Computed values

formula	space group	system	method	result	experiment
C54 TiSi2	Fddd	-	r²SCAN	volume 14.0 Å3/atom	volume = 14.14 Å³/atom (diffraction)
NaCdSb	Pnma	temperature: 600	PET-OMAD, anharmonic (SCPH), on a structure that the potential relaxed and DFT didn't	minimum static SCPH frequency in the supercell at 600 K with a machine-learning interatomic potential 23 cm^-1; static-limit frequency of the lowest-lying mode that doubles the unit cell, from SCPH at 600 K with a machine-learned force field 23 cm^-1; static frequency of the lowest-lying zone-centre optic mode at 600 K by SCPH with a machine-learning interatomic potential 37 cm^-1; degree of anharmonicity σ at 600 K from SCPH with a machine-learning potential 0.43; SCPH atomic volume at 600 K using a machine learning interatomic potential 27.47 Å3/atom; F_vib(600 K, SCPH, MLIP) -232.4 meV atom⁻¹	-
cubic AgBa₂H₆	Fm3̄m	-	r²SCAN	density ρ 4.85 g cm⁻³; cohesive energy 2.61 eV atom⁻¹; D(EF) 0.382 per eV per atom	-
tetragonal Sn₄CuNaTe₅	I4̄	-	r²SCAN	theoretical Eg 0.58 eV	-
tetragonal MnNaAs	P4/nmm	-	r²SCAN, averaged at 300 K	⟨mh*⟩ 0.69 m0	-
rhombohedral Y₅C₃	R3̄m	-	r²SCAN+rVV10	hyperbolic window width ΔE 0.00 eV; chroma C* 6; CIELAB L* 68; CIELAB red–green component -3; CIELAB b* 5; lowest plasma energy ħω_p over all polarisations 0.88 eV	-
orthorhombic PdNa₂Sb₂	Cmcm	-	r²SCAN+rVV10	density ρ 5.03 g cm⁻³; E_hull (compound itself excluded from the hull) 40 meV atom⁻¹; cohesive energy 2.91 eV atom⁻¹	-
rhombohedral Pd₂MgLi₃Si₂	R3m	-	r²SCAN, for the best-conducting or the mean polarisation	lowest plasmon energy ħω_p (highest-conductivity or averaged polarization) 2.62 eV	-
rhombohedral GeSb₂Se₄	R3̄m	-	r²SCAN+rVV10	E_f -0.24 eV atom⁻¹	-
tetragonal NbV₂O₁₀P	P4/n	-	r²SCAN+rVV10	theoretical Eg 1.61 eV	-
trigonal Ge₂As₂Se₃S₂	P3̄m1	-	vdW-DF-cx	E_f -0.16 eV atom⁻¹	-
orthorhombic YLa₃I₂O₁₂Cl₂	P2₁2₁2	compare: mixture	GGA-PBEsol	V0 (PBEsol) 15.43 Å3/atom; E_f (PBEsol) -2.055 eV atom⁻¹	-